DFT results

Mn4FeAl2O (P-3m1) / TASK / magnetic moment 2.07 μB/atom
BaCa2AlO4F (I4/mcm) / optPBE-vdW / calculated band gap Eg 4.84 eV
Zr2TiCo3Cu6 (Fmmm), (001)-plane biaxial strain: +1.6% / HSE06 / average DOS within approximately ±0.4 eV of the Fermi level 0.245 states/eV per atom / elastic strain energy 4.837 meV atom⁻¹ / average in-plane normal stress (+ tensile, − compressive) 3.548 GPa
cubic lead hafnium oxide (Pm-3m) / SevenNet-l3i5 (machine-learned potential) / cell volume per atom 14.4 Å^3/atom [expt.: PbHfO3 (Pbam): volume 13.97 Å³/atom (diffraction)]